{"compound": "ordered Cd0.25Zn0.75Se0.5Te0.5", "space_group": "No. 8", "system": "(001)-plane biaxial strain: +2.4%", "method": "Stillinger-Weber (force field)", "volume per atom [Å3/atom]": 27.5}
{"compound": "BaAu2SnTe4", "space_group": "No. 23", "method": "HSE06", "volume per atom [Å3/atom]": 35.8}
{"compound": "NaGeP", "space_group": "R3m", "method": "MS1", "volume per atom [Å3/atom]": 21.6}
{"compound": "LaSe2", "space_group": "No. 14", "method": "r2SCAN", "volume per atom [Å3/atom]": 26.4}
{"compound": "Fr2AgAsCl6", "space_group": "No. 225", "system": "(001)-plane biaxial strain: -2.4%", "method": "r2SCAN", "volume per atom [Å3/atom]": 28.3}
{"compound": "1T-SnSe2", "method": "r²SCAN+D3(BJ)-ATM", "volume per atom [Å3/atom]": 26.5, "measured": "volume = 25.64 Å³/atom (diffraction)"}
{"compound": "Pb3Hg2SSe4", "space_group": "No. 160", "method": "r²SCAN+SOC", "volume per atom [Å3/atom]": 34.1}
{"compound": "YPd2P2", "space_group": "No. 123", "method": "LAK", "volume per atom [Å3/atom]": 17.2}
{"compound": "Si", "space_group": "Ia-3", "method": "PET-MAD-S 1.6 (machine-learned potential)", "volume per atom [Å3/atom]": 18.4, "measured": "volume = 18.26 Å³/atom (diffraction)"}
{"compound": "Cd4Mg2Se5Te", "space_group": "No. 8", "method": "BLYP+D3(BJ)", "volume per atom [Å3/atom]": 28.8}
{"compound": "cubic antiperovskite Mg3NSb", "system": "under 15 GPa", "method": "MACE-MPA-0+D3(BJ) (machine-learned potential)", "volume per atom [Å3/atom]": 14.2}
{"compound": "Ir2PbGe", "space_group": "No. 187", "method": "HSE06", "volume per atom [Å3/atom]": 18.4}